Computed values

HSE06@PBE run on α-quartz-type CO2, at a pressure of 7.5 GPa finished: theoretical minimum direct band gap = 8.966 eV
DFT (LDA) run on Ba4Zr3SnO12 in Im-3m, #229 finished: theoretical minimum direct band gap = 3.771 eV
hybrid DFT (HSE06) run on ScGaO3 in Pnma, #62 finished: theoretical minimum direct band gap = 5.735 eV
mBJ run on TlSe-type TlInS2 in I4/mcm, #140, [001]–[100] shear strain: +3% finished: theoretical minimum direct band gap = 1.727 eV; vs measured: unstrained TlInS2 (layered, C2/c): smallest direct gap 2.58 eV (10 K, absorption and reflection spectroscopy)
GW (G0W0@PBEsol) run on GaAlN2 in P3m1, +1% biaxial strain in the (0001) plane finished: theoretical minimum direct band gap = 4.219 eV
DFT-PBE run on TiSi2O6 in C222, #21, -0.8% uniaxial strain parallel to [010] finished: theoretical minimum direct band gap = 4.180 eV
HSE06@PBE run on Li6O2ClI in P4/mmm, #123 finished: theoretical minimum direct band gap = 5.858 eV
HSE06@PBE run on SnGeSi4N8 in Pm, #6, ε_biax = +1% in the (001) plane finished: theoretical minimum direct band gap = 4.171 eV